First-principles data

Compound	Space group	Case	Method	Remark	V/N [Å³/atom]	measured
AlB3As4	Imm2	-	PBE+D3(BJ)	-	19	-
Nb3WO8	Cmmm	-	SevenNet-0 (machine-learned potential)	doubtful: it relaxed to a cell whose proportions differ from the given one's by over 8%	12	-
TiZr5N6	Pmmm	-	PBEsol	-	11	-
Si2CN4	Aea2	+2.4% isotropic strain within the (001) plane	PBEsol	-	14	-
TaVS5	I4mm	-	PBEsol	-	31	-
InSc4LaN6	C2/m	-	MACE-MPA-0+D3(BJ) (machine-learned potential)	-	13	-
InAgNi	P3m1	under uniaxial strain of +2% in the [1-100] direction	CHGNet 0.3.0 (machine-learned potential)	-	17	-
rutile SnO2	P42/mnm	-	PBEsol	-	12	volume 11.91 Å³/atom (diffraction)
MgZnO2	R-3m	-1% biaxial strain in the (0001) plane	LDA	-	9	-
chalcopyrite InCuSe2	I-42d	under 0.5 GPa pressure	SevenNet-l3i5 (machine-learned potential)	-	25	InCuSe2 (I-42d) at ambient pressure: volume 24.26 Å³/atom (diffraction)
ordered Sn0.75Si0.25C	P-43m	-	LAK	-	15	-
SnHfPb2O6	P4/m	-0.75% isotropic strain within the (001) plane	PBEsol	-	13	-
InAuH4	Cmmm	under 4.5 GPa pressure	PBE+D3(BJ)	-	10	-
Ti4Nb2C3N3	Pm	-	PBEsol	-	10	-
V3TiO8	Cm	-3.6% isotropic strain within the (001) plane	r2SCAN	-	11	-
Sn2GeSiO8	P2/m	+2.25% biaxial strain in the (001) plane	PET-MAD-S 1.6 (machine-learned potential)	-	10	-
TiPbN2	R-3m	under 4 GPa pressure	PET-OMat-S (machine-learned potential)	-	13	-
ordered Sn0.125Ge0.125Si0.75	P-42m	-	GFN1-xTB (tight binding)	-	23	-
α-LiAlO2	R-3m	-	PBEsol	-	8	LiAlO2 (P41212): volume 10.43 Å³/atom (345 K, diffraction)
La2Pd2Cd	P4/mbm	-	PBE	-	25	-
ordered Ta1.6Nb0.4Si	C2/m	-	r2SCAN+rVV10	-	17	-
ordered Cd0.5Hg0.5S0.5Te0.5	R3m	under 1 GPa pressure	PBEsol	-	29	-
In2SSe2	P-3m1	-2% isotropic strain within the (0001) plane	r2SCAN+D3(BJ)	-	24	-
GeSi5C5Sn	Pm	-1% isotropic strain within the (001) plane	PET-MAD-S 1.6 (machine-learned potential)	-	12	-
NbTa2Hf2C5	R-3m	-1% isotropic strain within the (0001) plane	PBEsol	-	11	-
VMoSe4	P-6m2	-	rev-vdW-DF2	-	20	-
Co4GeSi3	R3	-	revPBE	-	11	-
Al7NiPt2Ru4	P4mm	under uniaxial strain of +1.2% in the [110] direction	MACE-MPA-0 (machine-learned potential)	-	14	-
ilmenite SnCdO3	-	-1.5% isotropic strain within the (0001) plane	PBEsol+D3	-	13	-
Ge2SbGaTe5	P3m1	-	rev-vdW-DF2	-	28	-
Cu	Fm-3m	-	PBE	-	12	volume 11.49 Å³/atom (180 K, diffraction)
Co2IrSi6	P-3m1	-	PBEsol	-	13	-